First-principles data

| formula | space group | system | method | remark | formation energy per atom [eV per atom] | measured |
|---|---|---|---|---|---|---|
| SnSb₂Te₄ | #166 | - | LAK | doubtful: it includes the strain energy of another functional's geometry | -0.06 | formation enthalpy = -143.6 kJ/mol (powder, 298 K, EMF of concentration cells) |
| 4H-GaSe | - | - | MACE-MPA-0+D3(BJ) (machine-learned potential) | - | -0.60 | GaSe (phase not stated): formation enthalpy = -161.2 kJ/mol |
| LuIn₃ | #221 | - | BLYP | doubtful: it includes the strain energy of another functional's geometry | -0.14 | - |
| AlGa5As2Sb4 | C222 | - | DFT-LDA | - | -0.18 | - |
| AlInN₂ | #166 | - | rVV10 | doubtful: it includes the strain energy of another functional's geometry | -0.34 | - |
| Rb2Au2IBr5 | P1 | - | DFT (PBEsol) | - | -0.96 | - |
| K₄BePAs | #160 | - | DFT-LDA | doubtful: it includes the strain energy of another functional's geometry | -0.43 | - |
| MoSeTe | #156 | two-dimensional crystal, layer number N = 1 | rev-vdW-DF2 | - | -0.36 | - |
| GaAl₂N₃ | #36 | - | PBE+D3(BJ) | doubtful: it includes the strain energy of another functional's geometry | -1.33 | - |
| WC-type VN | - | - | RPBE | doubtful: it includes the strain energy of another functional's geometry | -0.93 | VN (Fm-3m): formation enthalpy = -217.5 kJ/mol (298 K) |
| TaWSe4 | C2/m | - | r²SCAN+D3(BJ)-ATM | doubtful: it includes the strain energy of another functional's geometry | -0.76 | - |
| NiCuSe₂S₂ | #10 | - | DFT-LDA | doubtful: it includes the strain energy of another functional's geometry | -0.27 | - |
| hexagonal MoP | - | - | DFT (PBE) | - | -0.69 | - |
| Sb₄Se₃S₃ | #31 | - | SevenNet-0+D3(BJ) (machine-learned potential) | - | -0.34 | - |
| RbGeCl₃ | #11 | - | DFT (PBEsol) | - | -1.35 | - |
| Ti2FeCo | P4/mmm | - | SevenNet-l3i5 (machine-learned potential) | - | -0.45 | - |
| Li2PdO2 | Immm | - | revPBE | doubtful: it includes the strain energy of another functional's geometry | -1.20 | - |
| KAgIn₂Se₄ | #82 | - | DFT (PBEsol) | doubtful: it relaxed to a cell whose proportions differ from the given one's by over 8% | -0.54 | - |
| PbBi | #11 | - | PET-OMAD-S (machine-learned potential) | doubtful | 0.02 | - |
| InGa₄As₃Sb₂ | #8 | - | DFT (PBEsol) | - | -0.20 | - |
| MgCd₂Zn₃O₆ | #5 | - | PBE+D3(BJ) | - | -1.53 | - |
| Pd2GeSi | Pmc21 | - | DFT (PBE) | doubtful: it includes the strain energy of another functional's geometry | -0.42 | - |
| NbW2Mo3C6 | P3m1 | - | PET-MAD-S 1.6 (machine-learned potential) | - | -0.25 | - |
| La6In8ICl | I4/m | - | r²SCAN+D4 | doubtful: it includes the strain energy of another functional's geometry | -1.02 | - |